First-principles data

DFT-PBEsol run on Ag1 Cs3 Te1 (space group P63/m, #176) finished: atomic volume = 46.3 Å³ per atom
DFT (r2SCAN) run on Mg2SeTe (space group R-3m), +1% uniaxial strain along [1-100] finished: atomic volume = 23.4 Å³ per atom
DFT (LDA) run on Ba3Sr (space group I4/mmm) finished: atomic volume = 52.7 Å³ per atom
DFT (r2SCAN) run on Cr1 O2 V1 (space group R-3m, #166) (remark: not the ground state; doubtful: it relaxed to a cell whose proportions differ from the given one's by over 8%) finished: atomic volume = 11.8 Å³ per atom
DFT (r2SCAN) run on Al1 Ga1 N2 (space group Pmc21, #26), (001) plane strained biaxially by -1% finished: atomic volume = 10.7 Å³ per atom
PET-OMAD-S (machine-learned potential) run on Cu1 O1 (space group I41/a, #88) finished: atomic volume = 9.8 Å³ per atom; vs lab value: Cu1 O1 (C2/c): volume = 9.85 Å³/atom (diffraction)
PBE0 run on wurtzite InSb finished: atomic volume = 34.8 Å³ per atom; vs lab value: InSb (F-43m): volume = 34.12 Å³/atom (diffraction)
PET-OMAD-S (machine-learned potential) run on RbBaSb (space group F-43m) finished: atomic volume = 47.5 Å³ per atom
vdW-DF run on Mg2 Pd3 Sb1 (space group P-3m1, #164), (0001) plane strained biaxially by +1.2% finished: atomic volume = 18.3 Å³ per atom
MACE-MPA-0 (machine-learned potential) run on Cl6 Mg1 W1 (space group R-3, #148) finished: atomic volume = 24.2 Å³ per atom
PBEsol+D3(BJ) run on Ga1 In1 Li2 Se4 (space group I-4, #82), external pressure of 1.5 GPa finished: atomic volume = 22.8 Å³ per atom
HSE03 run on Br4 Pd1 (space group I41md, #109) finished: atomic volume = 28.5 Å³ per atom
DFT (r2SCAN) run on Au1 Be1 Li1 Zr1 (space group F-43m, #216) finished: atomic volume = 15.3 Å³ per atom
hybrid DFT (HSE06) run on Ac1 Cl1 S1 (space group F-43m, #216), (111) plane strained biaxially by -1% finished: atomic volume = 28.8 Å³ per atom
HISS run on Ag1 Au1 In3 Sn1 (space group Pmm2, #25), external pressure of 1.5 GPa finished: atomic volume = 23.6 Å³ per atom
vdW-DF run on C1 Mg1 Sc2 (space group R-3m, #166) finished: atomic volume = 19.8 Å³ per atom
HSE12 run on Cd1 Se3 Zn2 (space group Cc, #9) finished: atomic volume = 24.8 Å³ per atom
optB88-vdW run on CdTi (space group P-6m2) finished: atomic volume = 19.2 Å³ per atom; vs lab value: CdTi (P4/nmm): volume = 18.88 Å³/atom (diffraction)
DFT-PBEsol run on MoPd2 (space group Immm) finished: atomic volume = 14.5 Å³ per atom
SevenNet-0 (machine-learned potential) run on C2 Hf1 Mo1 (space group R3m, #160) finished: atomic volume = 11.6 Å³ per atom
r2SCAN+SOC run on A15 Ti3Ir (space group Pm-3n) finished: atomic volume = 15.6 Å³ per atom; vs lab value: volume = 15.64 Å³/atom (diffraction)
vdW-DF3-opt2 run on CdI2-type SiS2, +0.5% [11-20] uniaxial strain finished: atomic volume = 18.2 Å³ per atom; vs lab value: unstrained SiS2 (I-42d): volume = 21.34 Å³/atom (diffraction)
PBEsol+D3(BJ) run on Au2 Ca1 Ge2 (space group I4/mmm, #139) finished: atomic volume = 19.4 Å³ per atom; vs lab value: volume = 20.08 Å³/atom (diffraction)
hybrid DFT (HSE06) run on wurtzite MgO (space group P63mc, #186) finished: atomic volume = 11.8 Å³ per atom; vs lab value: MgO (Fm-3m): volume = 9.35 Å³/atom (300 K, diffraction)